* CuInSn (P4/nmm), (100) surface, film 6.7 angstroms in thickness: r2SCAN mean distance to the nearest neighbour 2.696 Å, distance between the film's outermost nuclei 4.886 Å, shortest distance between two atoms 2.623 Å
* Nb₄V₂Mo₃ (P3̄m1), (101̄0) surface, film 3.9 angstroms in thickness: PBEsol surface energy 2.94 J/m²
* K₂NaInP₂ (C2/c), selenium incorporated on the phosphorus sublattice, 1 in every 8 substituted: rev-vdW-DF2 (remark: doubtful: it includes the strain energy of another functional's geometry) substitution energy -0.63 eV
* CuHg3Co4S8 (R-3m): PBEsol volume 17.0 Å³ per atom
* FeB-type LaSi (Pnma), (001) surface, 6.0 Å film: PBEsol work function 2.96 eV
* Sr₂ZnGe₂OS₆ (P4̄2₁m), bismuth incorporated on the sulfur sublattice (next to 1 Ge), 1 in every 12 substituted: HLE16 net spin moment of the cell 0.999 μB, largest spin moment on one atom 0.454 μB
* Hf₂Zr₂VN₅ (R3̄m), oxygen incorporated on the nitrogen sublattice (next to 3 Hf and 3 Zr), 1 in every 20 substituted: r2SCAN (remark: doubtful) substitution energy -2.73 eV
* Pt₃Si (C2/m), (010) surface, film 11.7 angstroms in thickness: r2SCAN+SOC (remark: doubtful: it includes the strain energy of another functional's geometry) surface energy 1.85 J/m²
* Pt₃Al (P4/mbm), cobalt incorporated on the aluminum sublattice, 1 in every 8 substituted: r2SCAN substitution energy 2.78 eV
* Dy2AuAl6Si4 (R-3m): PBEsol (remark: not the ground state) volume 19.3 Å³ per atom [observed: volume 19.61 Å³/atom (293 K, diffraction)]
* RhPdCuIn (F-43m): r2SCAN+SOC energy of formation -0.35 eV per atom
* Al₇P₅As₂ (Cm), neutral aluminum vacancy (site 1 of 7), 42-atom supercell, referenced to the pure elements: PBEsol+D3(BJ) (remark: doubtful: it includes the strain energy of another functional's geometry) defect formation energy 5.37 eV
* BaAgSb (P6₃/mmc), cadmium incorporated on the silver sublattice, 1 in every 8 substituted: r2SCAN substitution energy 0.60 eV
* Magnéli phase Ti₆O₁₁ (P1̄): HSE06 density of states within about 0.4 eV of the Fermi level 0.101 states/eV per atom, spin polarisation near the Fermi level 73.42 %, largest spin moment on one atom 0.473 μB
* Ag₂CdGeSe₂Te₂ (Fmm2), (110) surface, film 9.2 angstroms in thickness: r2SCAN calculated smallest direct gap 1.381 eV
* NiGaO₃ (R3̄): HSE06 net moment 0.20 μB per atom
* V₇Si (I4/mmm): PBEsol volume 12.8 Å³ per atom
* HfZrMoIr (F4̄3m), (110) surface, film 9.2 angstroms in thickness: HSE06 calculated band gap 0.00 eV
* Ta₂PdAl₃ (P6₃/mmc), (101̄0) surface, film 13.4 angstroms in thickness: HSE06 (remark: doubtful: it includes the strain energy of another functional's geometry) surface energy 2.29 J/m²
* Hg₅ZnTe₆ (P3m1), cadmium incorporated on the mercury sublattice (site 3 of 5), 1 in every 15 substituted: r2SCAN+SOC substitution energy -0.62 eV
* NdRh₂B₂C (I4/mmm), (100) surface, film 3.8 angstroms in thickness: PBEsol net moment 0.52 μB per atom
* IrCo3Ni (R3m), (11-20) surface, 5.1 Å film: r2SCAN surface energy 2.51 J/m²
* ordered HfTaTe₀.₇₅Se₀.₂₅ (I4mm): r2SCAN+D3(BJ) density of states within about 0.4 eV of the Fermi level 0.556 states/eV per atom, energy of mixing from HfTaSe and HfTaTe in the P4/nmm structure 4.377 meV/atom
* ordered Zn₀.₂₅Cd₀.₇₅S₀.₂₅Se₀.₂₅Te₀.₅ (Pm): PBEsol hole mass (harmonic mean over directions) 0.153 m_e, energy of mixing from Cd4SSeTe2 and Zn4SSeTe2 in the Amm2 structure 11.37 meV/atom
* In₂Ga₄PAs₅ (Cm), lead incorporated on the indium sublattice (next to 2 As and 2 P), 1 in every 6 substituted: SevenNet-l3i5 (machine-learned potential) substitution energy 0.88 eV
* ScVF6 (Fm-3m), neutral Sc-on-V antisite, 32-atom cell: r2SCAN+rVV10 (remark: doubtful: the run may have ended in a false, metastable or unconverged electronic or spin state) spin polarisation near the Fermi level 100 %
* cubic HgTe (F4̄3m), arsenic incorporated on the tellurium sublattice, 12.5% As-doped: r2SCAN lattice constant a 6.498 Å, mean distance from the doped site to its 4 nearest neighbours 2.579 Å, change in volume per atom -3.379 %
* TaIr₄Al₅ (P4/mmm), indium incorporated on the aluminum sublattice (site 2 of 3), 1 in every 20 substituted: MS-B86bl (remark: doubtful: it includes the strain energy of another functional's geometry) substitution energy 1.68 eV
* LaAu₂ (Imma), (110) surface, film 5.9 angstroms in thickness: PBEsol surface energy 1.12 J/m²
* ordered Sn₀.₅Ge₀.₅Se (P2₁/c), 2D sheet, 2-layer stack: r2SCAN electron affinity 3.46 eV
* TaCo₅Al₄ (P4/mmm), (110) surface, film 7.9 angstroms in thickness: BLYP work function 3.98 eV
* MgTiNi₄ (F4̄3m): PBEsol density of states within about 0.4 eV of the Fermi level 0.836 states/eV per atom